First-principles data

Calculations on Zr2Co2BiSb (zirconium cobalt bismuth antimonide) (space group P-4m2) with PBEsol yield a cell volume per atom of 18.8 A^3/atom.
With PET-OMat-S (machine-learned potential), we obtain for ordered Hf0.5Zr0.5Al3 (space group I4mm) a cell volume per atom of 17.3 A^3/atom.
Calculations on Cs2PbO3 (cesium lead oxide) (space group Cmcm) with PBEsol yield a cell volume per atom of 22.0 A^3/atom.
Calculations on NbScN2O (space group Cmmm) with MACE-MPA-0+D3(BJ) (machine-learned potential) yield a cell volume per atom of 16.3 A^3/atom.
With PBE, we obtain for ordered Ga0.6Al0.4Sb (space group R3m) a cell volume per atom of 30.1 A^3/atom.
With PBEsol, we obtain for Co8FeSe4S4 (space group I4/mmm) a cell volume per atom of 14.2 A^3/atom.
With PBE+D3(BJ), we obtain for In3Sb3SeTe8 (space group Cm) a cell volume per atom of 30.3 A^3/atom.
With PBE, we obtain for the Co-Cu compound CoCu (space group P-6m2) a cell volume per atom of 11.6 A^3/atom.
Calculations on GaAlP2 (space group P3m1) with PBEsol yield a cell volume per atom of 20.3 A^3/atom.
With PBE, we obtain for NbZrHfGeO8 (space group P222) a cell volume per atom of 10.8 A^3/atom.
Calculations on Nb3MoCo2 (space group Fmm2) with PET-OMat-S (machine-learned potential) yield a cell volume per atom of 15.3 A^3/atom.
Calculations on SrZn2As2 (strontium zinc arsenide) (space group P-3m1) with PET-OMAD-S (machine-learned potential) yield a cell volume per atom of 21.8 A^3/atom.
With WC, we obtain for ordered Ba0.5Ca0.5Mg4Y (space group P3m1) a cell volume per atom of 27.2 A^3/atom.
Calculations on rock-salt BP with PBE yield a cell volume per atom of 10.1 A^3/atom. Measurements on BP (F-43m) find a volume of 11.68 Å³/atom (diffraction).
With PET-OMat-S (machine-learned potential), we obtain for MgCoF4 (magnesium cobalt fluoride) (space group Cmmm) a cell volume per atom of 11.7 A^3/atom.
Calculations on the Fe-Co-Pd compound FeCoPd (space group P3m1) with PBEsol yield a cell volume per atom of 12.4 A^3/atom.
Calculations on ScAlIn2O6 (scandium aluminum indium oxide) (space group R3) with PW91 yield a cell volume per atom of 11.7 A^3/atom.
With r2SCAN, we obtain for Al3As2Sb (space group I-4m2) a cell volume per atom of 25.0 A^3/atom.
Calculations on ordered Hg0.4Zn0.6S0.8Se0.2 (space group Imm2) with PBEsol yield a cell volume per atom of 22.1 A^3/atom.
With MACE-MPA-0 (machine-learned potential), we obtain for In2B2As3P (space group Fmm2) (remark: doubtful: it relaxed to a cell whose proportions differ from the given one's by over 8%) a cell volume per atom of 20.1 A^3/atom.
With rVV10, we obtain for ordered PtTe0.5S1.5 (space group P-3m1) a cell volume per atom of 21.6 A^3/atom.
With LDA, we obtain for BaNCSCl (space group P21/m) a cell volume per atom of 21.4 A^3/atom. Experimentally, BaNCSCl (P21/m) has a volume of 23.32 Å³/atom (diffraction).
With MACE-MPA-0 (machine-learned potential), we obtain for ordered In0.25Al0.75As (space group I4/mmm) a cell volume per atom of 19.8 A^3/atom.
Calculations on Nb2Cd3Sb2P2 (space group Cmm2) with PET-OMAD-S (machine-learned potential) yield a cell volume per atom of 24.3 A^3/atom.